Calculated properties

With DD-r2SCANH with spin-orbit coupling, we obtain for Sr$_2$SiS$_4$ (space group P2$_1$/m) a calculated band gap of 4.8 eV. In the lab, it shows a band gap of 4.35 eV (monoclinic P21/m, powder, diffuse reflectance). Calculations on the CaCu5-type SrCu$_5$ (11$\bar{2}$0) surface (space group P6/mmm) with DFT (r2SCAN) yield a surface energy of 1.2 J/m2. Calculations on SrLa2Se4 (space group I-42d) (temperature: 600, carriers: electrons, doping: 19) with r2SCAN's bands with HSE06's correction to the gap (with spin-orbit coupling) yield a calculated band gap with spin-orbit coupling of 2.50 eV. With DFT (PBEsol), we obtain for the LaCu$_2$In$_2$ (40$\bar{1}$) surface (space group C2/m) a surface energy of 0.9 J/m2. Calculations on CuBS2 (space group I-42d) with r2SCAN+rVV10 yield a volume of 14 Å³/atom. With r2SCAN, at 300 K with vibrations, we obtain for CoNi$_3$Si$_8$ (space group Pm$\bar{3}$m) a volume at 300 K with vibrations by r2SCAN of 12.92 Å³ per atom. Calculations on Ba2NiZn (space group R3m) with r2SCAN+rVV10 yield a density of 4.78 g/cm³, an energy above competing phases of 43 meV/atom, a cohesive energy of 2.85 eV/atom and a states at Fermi level of 0.62 per eV per atom. With hybrid DFT (HSE06), we obtain for wurtzite GaN (space group P63mc) a calculated least direct gap of 3.20 eV and a calculated band gap with spin-orbit coupling of 3.19 eV. In the lab, it shows a band gap of 3.4 eV (wurtzite, at Γ). With DFT (r2SCAN), we obtain for the ordered MgTe$_{0.25}$Se$_{0.75}$ (110) surface (space group Pmn2$_1$) a surface energy of 0.5 J/m2. Calculations on HgInAsSe (space group R3m) with Boltzmann equation in r2SCAN+rVV10 yield a share of the lattice thermal conductivity that is tunnelling between modes at 300 K by the Boltzmann equation in r2SCAN of 4.00 % and a mean width of the phonons, as a share of their frequency, at 300 K by the Boltzmann equation in r2SCAN of 4.40 %. With r2SCAN+U, with HSE06's ε∞, we obtain for MgNiGe2O6 (space group C2/c) a static dielectric constant of 8. With r2SCAN+rVV10, we obtain for Sc$_5$Pt$_3$ (space group P6$_3$/mcm) a shear modulus of 22 GPa and a Young's modulus of 63 GPa.